{"compound": "RuWO4", "space_group": "Cmmm", "system": "under -2% of biaxial strain in the (010) plane ({110} on the underlying tetragonal axes)", "method": "PBE", "length of lattice vector a [angstrom]": 6.681, "unit cell dimension b [angstrom]": 6.961, "c-axis lattice parameter [angstrom]": 2.774}
{"compound": "YCuAs2", "space_group": "P4/nmm", "system": "Sn substituting for As (4-fold site), 1 in 16", "method": "PBE", "length of lattice vector a [angstrom]": 3.965, "c-axis lattice parameter [angstrom]": 9.787, "⟨d_NN⟩ (dopant site, 4-fold coordination) [angstrom]": 2.624, "relative change in volume per atom [%]": 1.490}
{"compound": "In5PAs4", "space_group": "R3m", "method": "r²SCAN", "length of lattice vector a [angstrom]": 4.291, "c-axis lattice parameter [angstrom]": 52.54}
{"compound": "ZrTa2HfSi4", "space_group": "Pmm2", "method": "r²SCAN", "length of lattice vector a [angstrom]": 3.041, "unit cell dimension b [angstrom]": 8.507, "c-axis lattice parameter [angstrom]": 5.220}
{"compound": "GeSi2N4", "space_group": "Pm", "method": "PBE", "length of lattice vector a [angstrom]": 7.803, "unit cell dimension b [angstrom]": 2.985, "c-axis lattice parameter [angstrom]": 7.813, "cell angle beta (conventional cell) [degrees]": 119.8}
{"compound": "In2GaAlN4", "space_group": "P3m1", "system": "Ge substituting for In (site 2 of 4), 1 in 12", "method": "PBEsol", "length of lattice vector a [angstrom]": 3.319, "c-axis lattice parameter [angstrom]": 21.79, "⟨d_NN⟩ (dopant site, 4-fold coordination) [angstrom]": 1.889, "relative change in volume per atom [%]": -0.929}
{"compound": "Ga2InP2As", "space_group": "Imm2", "method": "PBE", "length of lattice vector a [angstrom]": 4.035, "unit cell dimension b [angstrom]": 12.18, "c-axis lattice parameter [angstrom]": 5.739, "density [g/cm³]": 4.607, "average nearest-neighbour interatomic distance [angstrom]": 2.435, "shortest interatomic distance [angstrom]": 2.387}
{"compound": "CeB6", "space_group": "Pm-3m", "system": "substitutional Nd impurity at the Ce site, 1 in 4", "method": "PBE", "length of lattice vector a [angstrom]": 4.117, "⟨d_NN⟩ (dopant site, 24-fold coordination) [angstrom]": 3.024, "relative change in volume per atom [%]": 0.065}
{"compound": "IrTiO4", "space_group": "Cmmm", "method": "PBEsol", "length of lattice vector a [angstrom]": 6.416, "unit cell dimension b [angstrom]": 6.454, "c-axis lattice parameter [angstrom]": 3.065, "density [g/cm³]": 7.957, "average nearest-neighbour interatomic distance [angstrom]": 1.970, "shortest interatomic distance [angstrom]": 1.968}
{"compound": "SnSi7", "space_group": "P-43m", "system": "substitutional Sb impurity at the Sn site, 1 in 4", "method": "PBE", "length of lattice vector a [angstrom]": 5.605, "⟨d_NN⟩ (dopant site, 4-fold coordination) [angstrom]": 2.588, "relative change in volume per atom [%]": -0.347}
{"compound": "orthorhombic perovskite TiBaO3", "method": "PBE", "length of lattice vector a [angstrom]": 3.977, "unit cell dimension b [angstrom]": 5.798, "c-axis lattice parameter [angstrom]": 5.851, "lab value": "a = 3.99, b = 5.669, c = 5.682 Å (diffraction, on the paper's own axes)"}
{"compound": "ZnCd2MgS4", "space_group": "Pm", "system": "substitutional Cl impurity at the S site (next to 1 Cd, 2 Mg and 1 Zn), under -1.2% of biaxial strain in the (001) plane ({10-10} on the underlying hexagonal axes), 25% Cl", "method": "PBEsol", "length of lattice vector a [angstrom]": 6.467, "unit cell dimension b [angstrom]": 3.950, "c-axis lattice parameter [angstrom]": 8.057, "⟨d_NN⟩ (dopant site, 4-fold coordination) [angstrom]": 2.851, "relative change in volume per atom [%]": 14.27}
{"compound": "carobbiite (KF)", "method": "PBEsol", "length of lattice vector a [angstrom]": 5.292, "lab value": "a = 5.34 Å (298 K)"}
{"compound": "ZnCdSe2", "space_group": "R3m", "method": "PBEsol", "length of lattice vector a [angstrom]": 4.132, "c-axis lattice parameter [angstrom]": 20.45, "density [g/cm³]": 5.532, "average nearest-neighbour interatomic distance [angstrom]": 2.490, "shortest interatomic distance [angstrom]": 2.433}
{"compound": "AlGa3As3Sb", "space_group": "P3m1", "method": "PBE", "length of lattice vector a [angstrom]": 4.141, "c-axis lattice parameter [angstrom]": 13.66, "density [g/cm³]": 4.769, "average nearest-neighbour interatomic distance [angstrom]": 2.522, "shortest interatomic distance [angstrom]": 2.497}
{"compound": "Ni2LuB2C", "space_group": "I4/mmm", "method": "PBE", "length of lattice vector a [angstrom]": 3.471, "c-axis lattice parameter [angstrom]": 10.55, "density [g/cm³]": 8.513, "average nearest-neighbour interatomic distance [angstrom]": 1.849, "shortest interatomic distance [angstrom]": 1.492, "lab value": "a = 3.463 Å (298 K)"}